With GGA-PBE, we obtain for TiWO5 (I4mm, #107) a volume of 17.8 Å³/atom. Calculations on MnCoB (Pnma, #62) with LDA (remark: not the ground state; doubtful: it includes the strain energy of another functional's geometry) yield an energy of formation of -0.35 eV/atom. Calculations on theta-Al2O3 (-4.5% biaxial strain in the (001) plane, other dimensions held) with HSE06@PBE yield a theoretical smallest direct gap of 7.684 eV. In the lab, unstrained Al2O3 (hR10, R-3c) shows a band gap of 8.7 eV (ceramic, >99% purity). Calculations on BaHgGeSe4 (Ama2) with LAK yield a mean electron mass of 0.47 m_e. With PBEsol0, we obtain for Li8TiGeO8 (Amm2) a theoretical smallest direct gap of 6.867 eV. With MACE-MPA-0 (machine-learned potential), we obtain for CdZnTe2 (P-4m2, #115) (-1% uniaxial strain along [100]) a lowest optical phonon at the zone centre (negative if imaginary) of 39.39 cm⁻¹. With PBE+D3(BJ), we obtain for ZrSiTe (P4/nmm, #129) (-2% uniaxial strain along [110]) a lattice constant a of 3.650 Å, a lattice constant c of 9.188 Å, a density of 6.699 g/cm³, a mean distance to the nearest neighbour of 2.735 Å, a shortest distance from Si to its first shell of neighbours of 2.558 Å and a longest distance from Si to its first shell of neighbours of 2.791 Å. Experimentally, unstrained ZrSiTe (P4/nmm) has a = 3.7, c = 9.51 Å. Experimentally, unstrained ZrSiTe (tetragonal, P4/nmm) has a density of 6.309 g/cm³ (X-ray density from lattice parameters). With r²SCAN, we obtain for 4H-SiC (P63mc, #186) (-3.6% biaxial strain in the (0001) plane) a hole mass (harmonic mean over directions) of 0.698 m_e. Experimentally, unstrained SiC (4H, P63mc) has a hole mass of 1 m_e (300 K). With r2SCAN+D3(BJ), we obtain for TiReS2Te2 (P3m1, #156) a density of states within about 0.2 eV of the Fermi level of 0.644 states/eV per atom. Calculations on WO3 (Pm-3m) with GGA-PBEsol yield a volume of 13.8 Å³/atom. Measurements on WO3 (P21/c) find a volume of 13.24 Å³/atom (diffraction). Calculations on FeRu (P4/mmm, #123) with SevenNet-l3i5 (machine-learned potential) yield a volume of 12.3 Å³/atom. With PBE+D3(BJ), we obtain for Mo2Se3Te (P3m1) (+1.5% uniaxial strain along [0001], other dimensions held) a lowest optical phonon at the zone centre (negative if imaginary) of 28.05 cm⁻¹. Calculations on Ba2AlTaO6 (P4/mmm) (-1% biaxial strain in the (001) plane) with GGA-PBEsol (remark: doubtful) yield a mean electron mass of 0.40 m_e. Calculations on Sn3Ge (C2/m) (+1.5% uniaxial strain along [100]) with GGA-PBEsol yield a longest distance from Sn to its first shell of neighbours of 3.125 Å and a mean transverse strain of -0.484 %. With GGA-PBE, we obtain for Sn4GeSi3 (Pm, #6) a lattice constant a of 7.460 Å, a lattice constant b of 4.289 Å, a lattice constant c of 7.520 Å, a density of 4.624 g/cm³, a mean distance to the nearest neighbour of 2.568 Å and a β of the conventional cell of 109.5 °. Calculations on ScCuCr2S4 (P4/mmm, #123) with r²SCAN yield an energy of formation of -0.76 eV/atom. With r²SCAN, we obtain for a sheet of BiSbSe3 (+2% biaxial strain in its plane) a theoretical smallest direct gap of 1.209 eV. Calculations on Cr3MnSi4 (R3, #146) with LAK yield a density of states within about 0.2 eV of the Fermi level of 0.480 states/eV per atom, a spin polarisation near the Fermi level of 8.40 % and a largest spin moment on one atom of 2.188 μB. With GGA-PBEsol, we obtain for FeCoNi2 (Pmm2) (-1.2% biaxial strain in the (100) plane) a longest distance from Ni to its first shell of neighbours of 2.481 Å and a strain normal to the (100) plane of 1.430 %. Calculations on monoclinic BaBiO3 (C2/m) with r²SCAN yield a volume of 16.6 Å³/atom. When it is measured, the volume is 16.42 Å³/atom (diffraction). With GFN1-xTB (tight binding), we obtain for WS3 (Pm-3m, #221) a volume of 25.4 Å³/atom. With PET-OMat-S (machine-learned potential), we obtain for AuCoSn2 (Imm2, #44) a volume of 20.1 Å³/atom. Calculations on Au2CuSn3 (Cmc21) (-1% biaxial strain in the (001) plane) with PET-OMAD-S (machine-learned potential) yield a volume of 20.9 Å³/atom. With revPBE, we obtain for BiGaO3 (R-3, #148) (remark: doubtful: it relaxed to a cell whose proportions differ from the given one's by over 8%) a lowest optical phonon at the zone centre (negative if imaginary) of 97.98 cm⁻¹.